Calculated properties

formula & space group & system & theory & remark & result & lab value \\
\hline
CuHfNb & No. 129 & - & SCAN & - & energy of formation -0.13 eV per atom & - \\
cubic perovskite O3SiSr & - & - & TM & - & volume 9.9 Å³ per atom & O3SiSr (C2/c): volume 14.87 Å³/atom (293 K, diffraction) \\
Ge3InNi4 & No. 229 & - & DFT-PBEsol & without LO-TO splitting & top optical phonon 243 cm⁻¹ & - \\
Mo2CuAl & I4/mmm & - & AM05 & - & density of states within about 0.2 eV of the Fermi level 0.552 states/eV per atom; mean Fermi velocity 5.232 10⁵ m/s & - \\
ordered Mg0.75Hg0.25O & No. 215 & - & vdW-DF3-opt1 & without LO-TO splitting & top optical phonon 514 cm⁻¹ & - \\
AsBa2O3S3Sc & No. 42 & - & DFT-r2SCAN & - & density 4.598 g/cm³; mean distance to the nearest neighbour 2.249 Å; lattice constant a 7.569 Å; lattice constant b 9.845 Å; lattice constant c 10.44 Å; mean distance from O to its 2 nearest neighbours 2.047 Å & - \\
Cu2PdTi & No. 123 & - & DFT-HSE06 & - & volume 14.2 Å³ per atom & - \\
O6SrV2 & No. 12 & - & DFT-r2SCAN & without LO-TO splitting & top optical phonon 930 cm⁻¹ & - \\
AgAlF6In2 & No. 225 & - & DFT-HSE06 & - & volume 15.8 Å³ per atom & - \\
Al5As3InSb3 & No. 156 & -1.5% biaxial strain in the (11-20) plane, other dimensions held & DFT-HSE06 & - & theoretical band gap 1.11 eV & - \\
CaCr4MnSe8 & No. 216 & -1% uniaxial strain along [111] & HISS & - & largest spin moment on one atom 4.602 μB; energy relative to the unstrained cell 0.554 meV/atom; uniaxial stress, positive in tension -0.763 GPa & - \\
dhcp Pd & P63/mmc & -1.6% uniaxial strain along [11-20] & MACE-MPA-0 (machine-learned potential) & without LO-TO splitting & top optical phonon 200 cm⁻¹ & - \\
Al2Pd3Zn & P4/mmm & on the lattice of Mg2Pd3Zn & DFT-PBEsol & - & lowest optical phonon at the zone centre (negative if imaginary) 70.89 cm⁻¹ & - \\
SnSiC & P-3m1 & +3% uniaxial strain along [1-100] & rVV10 & - & density of states within about 0.2 eV of the Fermi level 0.106 states/eV per atom & - \\
GeSi5Ta2V & No. 5 & - & DFT-HSE06 & doubtful: it includes the strain energy of another functional's geometry & energy of formation -0.46 eV per atom & - \\
Al3As2P & No. 119 & -2% biaxial strain in the (001) plane & DFT-r2SCAN & - & strain normal to the (001) plane 1.888 % & - \\
AlAsS4 & No. 82 & - & DFT-r2SCAN & - & lowest optical phonon at the zone centre (negative if imaginary) 99.72 cm⁻¹; mean lattice thermal conductivity at 300 K 6.316 W/(m K); lattice thermal conductivity across the c axis at 300 K 5.627 W/(m K); lattice thermal conductivity along the c axis at 300 K 7.696 W/(m K); mean lattice thermal conductivity at 300 K with a single isotope of each element 6.354 W/(m K) & - \\
BrCl2Tl & No. 8 & at 3 GPa & rVV10 & - & volume 26.3 Å³ per atom & - \\
AuPSSe & No. 1 & - & HSE12 & - & mean electron mass 0.30 electron masses & - \\
ordered Sn0.375Ge0.375Si0.25 & No. 160 & - & DFT (LDA) & doubtful: it includes the strain energy of another functional's geometry & energy of formation 0.14 eV per atom & - \\
ordered CdS0.75Te0.25 & No. 115 & - & PET-OMat-S (machine-learned potential) & - & elastic constant C44 20.28 GPa; Poisson's ratio (Hill average) 0.351; longitudinal speed of sound in a polycrystal 3.742 km/s; transverse speed of sound in a polycrystal 1.791 km/s; elastic Debye temperature 196.3 K & - \\
ZrZn2Si & P4/mmm & on the lattice of TiZn2Si & DFT-r2SCAN & - & mean distance to the nearest neighbour 2.659 Å; mean distance from the Zr site to its 12 nearest neighbours 2.708 Å & - \\
delafossite AgAlO2 & No. 166 & - & DFT-r2SCAN & - & bulk modulus 175 GPa & - \\
Po2Rb3Se2Ta & No. 42 & - & DFT-PBEsol & - & theoretical band gap 1.42 eV & - \\
F6NbZr & No. 225 & - & DFT-PBEsol & doubtful: the cells may be in different spin or electronic states, so their differences needn't come from the stated change; without LO-TO splitting & top optical phonon 517 cm⁻¹ & - \\
ordered In0.5Sc0.5N & No. 122 & - & DFT (LDA) & doubtful: it includes the strain energy of another functional's geometry & energy of formation -1.23 eV per atom & - \\
CuRu2W & No. 225 & - & PET-OMAD-S (machine-learned potential) & - & volume 13.6 Å³ per atom & - \\
CSi & No. 156 & +3% biaxial strain in the (11-20) plane, other dimensions held & BEEF-vdW & - & energy relative to the unstrained cell 30.87 meV/atom; mean in-plane stress, positive in tension 14.94 GPa & - \\
CuHgNaSe4Sn & No. 82 & +2.4% biaxial strain in the (110) plane & optPBE-vdW & - & volume 29.5 Å³ per atom & - \\
CsI6K2Tl3 & No. 8 & - & LAK & doubtful: it includes the strain energy of another functional's geometry & energy of mixing from KTlI2 and CsTlI2 in the R3m structure 4.020 meV/atom & - \\
AlAuTiZn & No. 216 & - & r2SCAN+SOC & - & density of states within about 0.2 eV of the Fermi level 0.719 states/eV per atom; mean Fermi velocity 2.798 10⁵ m/s & - \\
La2PtCu & Amm2 & - & mBEEF & - & density of states within about 0.2 eV of the Fermi level 0.867 states/eV per atom; mean Fermi velocity 3.869 10⁵ m/s & - \\